compound; symmetry; experiment; method; energy of formation [eV per atom]
fluorite-type Ga2Pt; -; -; r²SCAN; -0.63
HoPd2Bi; Fm-3m; -; r²SCAN; -0.78
Nb2AlScN4; P-3m1; -; r2SCAN+rVV10; -1.69
Cu3LaSe3; P-31m; -; HSE06; -1.00
Cd2Pd; Pnma; -; LDA; -0.33
Mo2PbO6; Fm-3m; -; PBEsol; -1.86
InTeI; P2_1/c; -; HSE06+D3; -0.48
NaB2P2; P-3m1; -; r²SCAN; -0.26
ZnMoN2; P63mc; -; r²SCAN; -0.40
Sr4O5; R-3m; -; r²SCAN; -1.14
Pb4B5P5O24; R3; -; r²SCAN; -2.10
La5RhCuAl; Amm2; -; PBE; -0.29
TaCaN2; R-3m; formation enthalpy = -1.668 eV/atom (powder, high-temperature oxide melt drop solution calorimetry); r2SCAN+rVV10; -1.51
CaCl2; Pa-3; CaCl2 (hydrophilite, Pnnm): formation enthalpy = -795.8 kJ/mol (298.15 K); r2SCAN+rVV10; -2.79
KCdF3; P4/mbm; -; r²SCAN; -2.70
Nd3InC; Pm-3m; -; r²SCAN; -0.47